First-principles data

Compound	Space group	Case	Functional	Remark	Result	experimental value
monoclinic Rb2I2BrCl	Cm	[001]–[010] shear strain: +1.12%	hybrid DFT (HSE06)	-	computed direct band gap 3.014 eV	-
β-As2Te3	R-3m	-3% uniaxial strain along [0001]	DFT (LDA)	-	strain energy 3.049 meV per atom; uniaxial tensile stress (negative in compression) -1.209 GPa	-
cubic SrLaInSn	F-43m	-	PET-OMat-S (machine-learned potential)	-	incompressibility 38 GPa	-
trigonal Cd6S2Se3Te	P3m1	-	DFT (r2SCAN)	-	mass density 5.327 g/cm³; average nearest-neighbor distance 2.617 Å; cell length a 4.328 Å; cell length c 21.20 Å; ⟨d⟩ from the Cd site to its 4 NNs 2.653 Å	-
tetragonal AgAuIn2S4	I-4	-	hybrid DFT (HSE06)	-	volume per atom 24.5 Å³ per atom	-
monoclinic Ba2CuNiO4	C2/m	-	SCAN0	-	magnetic moment per atom 0.12 μ_B/atom	-
layered perovskite Rb2MgF4	-	under uniaxial strain of +1% in the [100] direction	DFT-PBEsol	-	volume per atom 16.2 Å³ per atom	-
defect stannite ZnIn2Se4	-	-	DFT (r2SCAN)	-	volume per atom 27.6 Å³ per atom	ZnIn2Se4 (I-4): volume 26.60 Å³/atom (diffraction)
monoclinic Na3Ag2AuF6	C2/m	-	hybrid DFT (HSE06)	-	computed band gap 3.56 eV	-
ScYAl2N4	P2/m	-	hybrid DFT (HSE06)	-	computed direct band gap 1.812 eV; harmonic mean of the directional hole effective masses 0.466 m_e	-
monoclinic ordered NbGe0.75Sn0.25	Pm	-	DFT (r2SCAN)	-	⟨d⟩ from the Nb site to its 4 NNs 2.766 Å	-
zircon-type LuPO4	-	under uniaxial strain of +1.5% in the [001] direction	DFT (r2SCAN)	without LO-TO splitting	ω_max(Γ) 1060 cm^-1	unstrained LuPO4 (I41/amd): highest zone-centre phonon 1069 cm⁻¹ (single crystal, polarized micro-Raman at room temperature)
rhombohedral ordered K0.2Na0.8F	R-3m	-	PET-MAD-S 1.6 (machine-learned potential)	-	ΔEf -2.95 eV atom⁻¹	-
cubic K2HfTeO6	Fm-3m	under uniaxial strain of -2.4% in the [001] direction	r²SCAN+D3(BJ)	-	volume per atom 12.5 Å³ per atom	-
rhombohedral Ca3Ta2O8	R-3m	-	DFT (LDA)	-	ΔEf -3.44 eV atom⁻¹	-
rock-salt CaTe	Fm-3m	biaxially strained by -3.6% in the (001) plane	DFT-PBEsol	-	computed band gap 1.14 eV	unstrained CaTe (Fm-3m): optical gap 4.1 eV
cubic NdNi4Ag	F-43m	-	DFT-PBEsol	-	Poisson's ratio νH in the Hill approximation 0.303; polycrystalline P-wave velocity 4.944 km/s; isotropic aggregate VS 2.629 km/s; Debye temperature from elastic wave velocities 364.8 K	-
monoclinic TaAu5	C2/m	P = 12 GPa	EAM (force field)	doubtful: it relaxed to a cell whose proportions differ from the given one's by over 8%	volume per atom 16.3 Å³ per atom	-
orthorhombic ordered TiGe0.5Si0.5	Pmma	-	DFT-PBEsol	-	electronic DOS in a window of about ±0.2 eV centered on the Fermi energy 0.550 states/eV per atom; Hill shear modulus 44.87 GPa; isotropic Young's modulus in the Voigt–Reuss–Hill (VRH) scheme 119.3 GPa; Poisson's ratio νH in the Hill approximation 0.330; polycrystalline P-wave velocity 6.053 km/s; isotropic aggregate VS 3.051 km/s	-
hexagonal NiSn	P63/mmc	under uniaxial strain of -1.5% in the [0001] direction	hybrid DFT (HSE06)	-	computed band gap 0.00 eV	-
orthorhombic TiRuCN	Pmm2	-	RPA@r²SCAN	-	ΔEf -0.13 eV atom⁻¹	-
monoclinic YGe	P21/m	-	hybrid DFT (HSE06)	-	electronic DOS in a window of about ±0.4 eV centered on the Fermi energy 0.406 states/eV per atom; maximum zone-centre vibrational frequency of the computational cell 213.2 cm^-1	-
Na3Li3TePo2	Imm2	+0.75% uniaxial strain along [001]	SCAN	-	volume per atom 29.1 Å³ per atom	-
rhombohedral AlGaSnI6	R3	under uniaxial strain of +0.5% in the [1-100] direction	GLLB-SC	-	computed direct band gap 3.397 eV	-